First-principles data

Task: estimate the HSE06+D3 result for InO(OH) [Pmn21].
Answer: mean atomic volume 9.8 A^3/atom
Experiment gives it a volume of 9.80 Å³/atom (diffraction).

Q: What does HSEsol give for HfGe2O6 [#60]?
A: The mean atomic volume is 9.6 A^3/atom.

Task: estimate the r2SCAN+rVV10 result for PbTb4Te3 [Pm-3m].
Answer: mean atomic volume 29.4 A^3/atom

Q: What does r2SCAN meta-GGA give for monoclinic wolframite-type WCuO4?
A: The mean atomic volume is 10.9 A^3/atom.
Measurements on WCuO4 (P-1) find a volume of 11.10 Å³/atom (diffraction).

Task: estimate the r2SCAN meta-GGA result for MoNbTi [#42].
Answer: mean atomic volume 16.8 A^3/atom

Q: What does r2SCAN meta-GGA give for body-centered cubic Nb (no spin)?
A: The mean atomic volume is 18.0 A^3/atom.
When Nb (Im-3m) is measured, the volume is 18.56 Å³/atom (diffraction).

Q: What does r2SCAN meta-GGA give for Hf24CrSi15 [Imm2]?
A: The mean atomic volume is 18.0 A^3/atom.

Task: estimate the HSE06 hybrid DFT result for alpha-CdP2.
Answer: mean atomic volume 23.5 A^3/atom
Measurements on CdP2 (Pna21) find a volume of 23.07 Å³/atom (diffraction).